First-principles data

With GGA-PBE, we obtain for ordered Sn0.25Si1.25Ge0.5C (Pmm2) a volume of 14.6 Å³ per atom.
Calculations on chalcopyrite ZnGeAs2 (I-42d) with PBE+rVV10L yield a volume of 23.2 Å³ per atom. In the lab, it shows a volume of 22.40 Å³/atom (diffraction).
With rev-vdW-DF2, we obtain for CdAlGaS4 (I-4) (-1% biaxial strain in the (110) plane) a volume of 22.4 Å³ per atom.
With PET-OMat-S (machine-learned potential), we obtain for ordered Hf0.5Zr0.5O2 (P-4m2) a volume of 11.4 Å³ per atom.
With GGA-PBE, we obtain for Y3Sc4N7 (Cm) (-3% biaxial strain in the (001) plane) a volume of 12.3 Å³ per atom.
With PBEsol+D3, we obtain for diantimony tritelluride (R-3m) a volume of 30.5 Å³ per atom. In experiments on it, the volume is 31.97 Å³/atom (302 K, diffraction).
With PW91, we obtain for theta-Ga2Cu a volume of 17.4 Å³ per atom. In experiments on Ga2Cu (P4/mmm), the volume is 15.59 Å³/atom (diffraction).
Calculations on CrTaTe4 (P2/m) (no spin) with rev-vdW-DF2 yield a volume of 25.6 Å³ per atom.
With r2SCAN meta-GGA, we obtain for rock-salt titanium(III) nitride a volume of 9.5 Å³ per atom. Experimentally, it has a volume of 9.51 Å³/atom (diffraction).
Calculations on Sr2PbTiO6 (I4/m) with GGA-PBEsol yield a volume of 13.1 Å³ per atom.
Calculations on ordered Zr0.25Ti0.75O2 (C222) (+1.5% uniaxial strain along [010]) with PBEsol+U yield a volume of 12.2 Å³ per atom.
With GGA-PBEsol, we obtain for WSi3O8 (C2) a volume of 16.3 Å³ per atom.
Calculations on TaWCo6 (P-6m2) (spins ferromagnetic) with MS2 (remark: doubtful) yield a volume of 11.4 Å³ per atom.
With DFT-LDA, we obtain for ordered Ga0.5Al0.5As (P3m1) a volume of 22.3 Å³ per atom.
Calculations on zinc-blende Si0.5Ge0.5 with rSCAN yield a volume of 21.4 Å³ per atom.
Calculations on Na2S (Pnma) with PBE+D4 yield a volume of 21.1 Å³ per atom. Measurements on Na2S (Fm-3m) find a volume of 23.39 Å³/atom (diffraction).
With PET-OMat-S (machine-learned potential), we obtain for HfTiN2 (P4/mmm) (-1.6% uniaxial strain along [110]) a volume of 10.7 Å³ per atom.
With GGA-PBE, we obtain for RePdAgIn (F-43m) a volume of 17.3 Å³ per atom.
With GFN1-xTB (tight binding), we obtain for alpha-titanium a volume of 18.3 Å³ per atom. When it is measured, the volume is 17.64 Å³/atom (diffraction).
Calculations on Sb2S (Cmce) (at 2 GPa) with SevenNet-0 (machine-learned potential) yield a volume of 25.8 Å³ per atom.
With PET-MAD-S 1.6 (machine-learned potential), we obtain for Ti2NbCN2 (Immm) a volume of 10.2 Å³ per atom.
With MACE-MPA-0 (machine-learned potential), we obtain for NiAs-type ScTe (P63/mmc) a volume of 25.6 Å³ per atom.
Calculations on PbCd3Se2Te2 (R3m) with PET-OMat-S (machine-learned potential) yield a volume of 27.8 Å³ per atom.
Calculations on TaW3Ag (Cm) (-2% uniaxial strain along [001]) with GGA-PBEsol yield a volume of 16.1 Å³ per atom.